Computed values

SevenNet-l3i5+D3(BJ) (machine-learned potential) predicts that hexagonal CdTe (P6$_{3}$mc) (+1.6% biaxial strain in the (0001) plane, other dimensions held) has an energy relative to the unstrained structure of 4.864 meV/atom and an average in-plane stress (tensile positive) of 1.351 GPa.

PBE predicts that RuSbS (P2$_{1}$/c) (-0.75% uniaxial strain along [010]) has a harmonic average of the effective mass of holes over crystal directions of 0.598 m_e.

MACE-MPA-0 (machine-learned potential) predicts that Sb$_{2}$AlNP$_{2}$ (P3m1) (remark: doubtful: it relaxed to a cell whose proportions differ from the given one's by over 8%) has a K$_{0}$ of 54 GPa.

PBEsol predicts that TaNbMo$_{2}$ (Pmmm) (+1.5% shear strain between [010] and [001]) has an average DOS within approximately ±0.2 eV of the Fermi level of 0.645 states/eV per atom, an average electron speed at the Fermi level of 6.863 10⁵ m/s, an energy relative to the unstrained structure of 1.218 meV/atom and a shearing stress of 1.641 GPa.

PBE+D3 predicts that CdZn3Te4 (Amm2) (+2.4% uniaxial strain along [001]) has an energy relative to the unstrained structure of 1.805 meV/atom and a stress along the uniaxial loading direction (positive for tension) of 0.868 GPa.

PBE+D3 gives CsSnI$_{2}$Br perovskite (P4/mmm) (+0.75% uniaxial strain along [100]) (remark: doubtful: the gap is so narrow that the bands may be crossed or inverted) a computed direct band gap of 0.142 eV. In experiments on CsSnI2Br (alloy, Pm-3m), the band gap is 1.37 eV (film, optical absorption onset).

HSE06@PBE predicts that Li$_{2}$TaNbO$_{6}$ (R$\bar{3}$) (+2% uniaxial strain along [1-100], other dimensions held) has a computed direct band gap of 4.848 eV.

GW (G₀W₀@LDA) predicts that CsPbI3 (Pm-3m) (on the lattice of CsPbBr3) has a computed direct band gap of 1.015 eV.